Simulation summary

Ba2 Bi1 Li2 Sb1 (space group P-6m2) | r²SCAN | volume per atom: 32.9 Å³ per atom
Au1 Ta5 (space group Cmmm) | r²SCAN | volume per atom: 17.8 Å³ per atom
Bi2 Mn1 Zr6 (space group P-62m) | GGA-PBEsol | volume per atom: 21.4 Å³ per atom
Ag2 Cs3 K1 Sb2 (space group Pm) | r²SCAN | volume per atom: 40.6 Å³ per atom
Li2 Mg1 S1 Se3 Sn1 (space group Pc) | GGA-PBEsol | volume per atom: 24.7 Å³ per atom
As1 F5 K1 O1 Rb1 (space group Imm2) | SevenNet-l3i5 (machine-learned potential) | volume per atom: 18.0 Å³ per atom
Ag1 Au2 Ca1 In3 Y2 (space group Imm2) | PET-MAD-S 1.6 (machine-learned potential) | volume per atom: 23.1 Å³ per atom
Cl6 Cr2 In1 (space group P-31m) | r²SCAN | volume per atom: 26.7 Å³ per atom
Ba1 Ca1 In1 Zn1 (space group F-43m) | GGA-PBEsol | volume per atom: 30.2 Å³ per atom
Co1 Cr1 Pt2 (space group P4/mmm) | r²SCAN (remark: doubtful: the cell isn't fully relaxed) | volume per atom: 13.9 Å³ per atom [observed: volume 13.66 Å³/atom (diffraction)]
Ba3 Ge1 O1 (space group Pm-3m) | GGA-PBEsol | volume per atom: 30.4 Å³ per atom
Cl2 Cr1 O2 Tl1 (space group Pmm2) | r2SCAN+rVV10 | volume per atom: 18.1 Å³ per atom
CaZrAsPO8 (space group Cm) | GGA-PBEsol | volume per atom: 13.7 Å³ per atom
VPdS2 (space group P-6m2) | GGA-PBEsol | volume per atom: 15.2 Å³ per atom
Cu1 K1 Na1 S2 (space group Cmc2_1) | r²SCAN | volume per atom: 22.0 Å³ per atom
Cr5 V3 (space group P4/mmm) | PET-OMat-S (machine-learned potential) | volume per atom: 12.1 Å³ per atom